Computed values

* orthorhombic ordered AlAs0.4Sb0.6 in Imm2: PET-OMat-S (machine-learned potential) cell volume per atom 27.4 Å^3/atom
* tetragonal Ti3Mo2Ni in P4/mmm: r2SCAN cell volume per atom 15.0 Å^3/atom
* orthorhombic Ba2ZnO3 in Immm: r2SCAN+D3(BJ) cell volume per atom 16.8 Å^3/atom; vs lab value: Ba2ZnO3 (C2/c): volume = 17.36 Å³/atom (diffraction)
* Cs2Ge2O3 in R-3m: GAM cell volume per atom 26.1 Å^3/atom